formula & symmetry & system & observed & functional & remark & result \\
\hline
TiAu3 & P4/mmm & - & - & vdW-DF3-opt2 & - & heat of formation -0.29 eV atom⁻¹ \\
FeScF6 & R-3 & - & - & PBEsol & - & min. optical phonon freq. at Γ (imag. as negative) 52.28 cm^-1 \\
RbNa2H3 & Immm & - & - & PBEsol & without LO-TO splitting & highest optical phonon frequency at Γ 893 cm^-1 \\
VWS2Se2 & Cm & - & - & r²SCAN+rVV10 & - & avg. NN distance at the V site (6 neighbors) 2.419 Å \\
chalcopyrite AgGaS2 & - & -1.5% axial strain in the [001] direction & unstrained AgGaS2 (I-42d): volume = 21.15 Å³/atom (diffraction) & PET-MAD-S 1.6 (machine-learned potential) & - & average volume per atom 21.5 A^3/atom \\
MgGeO3 & C2/m & - & MgGeO3 (R-3): highest zone-centre phonon = 719 cm⁻¹ (powder, 293 K, Raman spectroscopy) & r2SCAN & without LO-TO splitting & highest optical phonon frequency at Γ 849 cm^-1 \\
Cs2Al2Sb2S & C2/m & - & - & RPA@r²SCAN & - & heat of formation -0.86 eV atom⁻¹ \\
Pd2In & Fd-3m & - & - & TPSS & - & average volume per atom 17.6 A^3/atom \\